| formula | space group | system | functional | remark | result | measured |
|---|---|---|---|---|---|---|
| ordered Sn<sub>0.25</sub>Ge<sub>0.5</sub>Si<sub>0.25</sub>O<sub>2</sub> | P2 | - | LDA | doubtful: it includes the strain energy of another functional's geometry | formation enthalpy -2.21 eV atom⁻¹ | - |
| HfB2 | P6/mmm | on the lattice of TiB2 | PBE | - | density of states N(E) averaged over approximately E<sub>F</sub> ± 0.2 eV 0.093 states/eV per atom; Hill-averaged shear modulus G<sub>H</sub> 351.6 GPa; E<sub>Hill</sub> 832.6 GPa; elastic tensor component C<sub>11</sub> 884.2 GPa; elastic tensor component C<sub>12</sub> 151.5 GPa; elastic tensor component C<sub>13</sub> 284.5 GPa | unstrained HfB2 (P6/mmm): Young's modulus = 500 GPa (polycrystal); unstrained HfB2 (hexagonal, P6/mmm): shear modulus = 236 GPa (average shear modulus) |
| PbBi2Te4 | I-4m2 | - | PBE | - | formation enthalpy -0.16 eV atom⁻¹ | PbBi2Te4 (R-3m): formation enthalpy = -168.5 kJ/mol (298 K) |
| SrCaTi2O6 | Imm2 | - | PBEsol | - | conduction-band effective mass 0.72 m_e | - |
| AlIn<sub>2</sub>N<sub>3</sub> | P-3m1 | - | PBE | - | density ρ 7.215 g/cm³; mean nearest-neighbour (NN) spacing 2.221 Å; lattice constant a 3.176 Å; lattice parameter c 7.867 Å; ⟨d⟩ from the In site to its 6 NNs 2.316 Å | - |
| CaAl2HfO6 | R32 | at 5 GPa | PBE | - | cell volume per atom 9.8 A^3/atom | - |
| Ge2SbGaTe5 | P3m1 | +1% biaxial strain in the (0001) plane | rev-vdW-DF2 | - | perpendicular strain ε<sub>⊥</sub> along the (0001) normal -1.157 % | - |
| ordered GeS<sub>0.5</sub>Se<sub>0.5</sub> | - | 2D sheet, uniaxial ε = +4% along the shortest lattice translation | LAK | doubtful | conduction band minimum below the vacuum level 3.22 eV | - |
| CoRh2CuAl8 | Cmmm | - | PBE | - | density of states N(E) averaged over approximately E<sub>F</sub> ± 0.4 eV 0.414 states/eV per atom | - |
| hexagonal molybdenum ditelluride | - | uniaxial strain ∥ [11-20]: +0.5% | r2SCAN+rVV10 | - | strain energy 0.203 meV atom⁻¹; uniaxial stress (tension positive) 0.581 GPa | - |
| CoAs | P63/mmc | - | SCAN | doubtful: it includes the strain energy of another functional's geometry | formation enthalpy -0.21 eV atom⁻¹ | CoAs (Pnma): formation enthalpy = -40.6 kJ/mol (298.15 K) |
| AsIn<sub>3</sub>PSb | Imm2 | under biaxial strain of -0.75% in the (001) plane | AM05 | - | theoretical E<sub>gap</sub> 0.00 eV | - |
| Zr2TiSiO8 | I-4m2 | - | PBE | - | lattice constant a 6.769 Å; lattice parameter c 6.225 Å; density ρ 4.498 g/cm³; mean nearest-neighbour (NN) spacing 1.797 Å | - |
| SnTi<sub>2</sub> | P6<sub>3</sub>/mmc | - | PBEsol | doubtful | density of states N(E) averaged over approximately E<sub>F</sub> ± 0.2 eV 0.616 states/eV per atom | - |
| InN<sub>3</sub>Sc<sub>2</sub> | P-3m1 | - | HSE06 | - | theoretical smallest direct gap 3.343 eV | - |
| SnO2 | I41/amd | on the lattice of TiO2 | PET-OMAD-S (machine-learned potential) | - | lowest ω<sub>opt</sub>(Γ) (< 0 if imaginary) 94.27 cm-1 | - |
| ordered Mg<sub>0.2</sub>Cd<sub>0.8</sub>S | I-4 | - | PET-MAD-S 1.6 (machine-learned potential) | - | formation enthalpy -1.00 eV atom⁻¹ | - |
| ordered AlAs<sub>0.25</sub>Sb<sub>0.75</sub> | R3m | under biaxial strain of +3% in the (0001) plane | r2SCAN | - | lowest ω<sub>opt</sub>(Γ) (< 0 if imaginary) 47.07 cm-1 | - |
| thortveitite (scandium disilicate) | - | - | PBE | - | theoretical smallest direct gap 4.495 eV | - |
| BiCsO<sub>2</sub> | C2/c | - | PBE | - | formation enthalpy -1.33 eV atom⁻¹ | - |
| Cd<sub>2</sub>Co<sub>3</sub>N<sub>2</sub>Ni<sub>3</sub> | Pmmm | uniaxial strain ∥ [100]: +3% | PBEsol | - | density of states N(E) averaged over approximately E<sub>F</sub> ± 0.2 eV 0.852 states/eV per atom; spin polarization P close to the Fermi level -42.79 %; maximum atom-resolved spin moment 0.990 μB; strain energy 8.190 meV atom⁻¹; uniaxial stress (tension positive) 7.704 GPa | - |
| AuIn<sub>4</sub>NiSn<sub>4</sub> | C2 | - | PBEsol | - | density ρ 8.591 g/cm³; mean nearest-neighbour (NN) spacing 2.686 Å; lattice constant a 6.352 Å; cell length b 11.47 Å; lattice parameter c 6.315 Å; β angle of the conventional unit cell 90.10 ° | - |
| ordered Ta<sub>0.5</sub>Nb<sub>0.5</sub>P | Pmm2 | - | PBE | doubtful | Fermi velocity averaged over the Fermi surface 3.500 10⁵ m/s | - |
| CoCu<sub>2</sub>Ni<sub>2</sub> | R3m | - | PBEsol | - | cell volume per atom 10.7 A^3/atom | - |
| ordered Ba<sub>0.5</sub>Sr<sub>0.5</sub>RuO<sub>3</sub> | Pmma | Pmma configuration, 67% heteroatomic pairs | r2SCAN | doubtful: it includes the strain energy of another functional's geometry | ΔE vs. Imm2 order 61.27 meV atom⁻¹ | - |
| Sn2Ge5Se7 | C2/m | -1% uniaxial strain along [001] | PBEsol | - | lattice constant a 17.49 Å; cell length b 4.021 Å; lattice parameter c 9.797 Å; density ρ 5.999 g/cm³; mean nearest-neighbour (NN) spacing 2.754 Å; minimum distance from Ge to its nearest neighbors 2.703 Å | - |
| zinc-blende GaP | F-43m | +4.5% shear strain between [110] and [001] | PBEsol | - | theoretical E<sub>gap</sub> 1.11 eV | unstrained GaP (F-43m): band gap = 2.26 eV (approximate) |
| CaO<sub>6</sub>SnSrTi | Pmm2 | - | LDA | - | formation enthalpy -3.00 eV atom⁻¹ | - |
| CoCuInSb | Pmn2<sub>1</sub> | under biaxial strain of -1.2% in the (001) plane | PBE | - | longest center-to-vertex distance in the Sb coordination polyhedron 2.722 Å; perpendicular strain ε<sub>⊥</sub> along the (001) normal 1.130 % | - |
| NbO<sub>6</sub>ScSr<sub>2</sub> | Amm2 | ε<sub>biax</sub> = +3% in the (010) plane, all other strains zero | HSEsol | doubtful: the step to a band edge, which was taken from another method's bands, may not hold here | theoretical E<sub>gap</sub> 3.30 eV | - |
| CrFeO<sub>3</sub> | R3c | ε<sub>biax</sub> = +2% in the (0001) plane, all other strains zero | PBE | doubtful | strain energy 10.69 meV atom⁻¹ | - |
| ordered Sn<sub>1.5</sub>GeSi<sub>0.5</sub>N<sub>4</sub> | Pm | uniaxial strain ∥ [100]: -0.75% | PBE | - | conduction-band effective mass 0.19 m_e | - |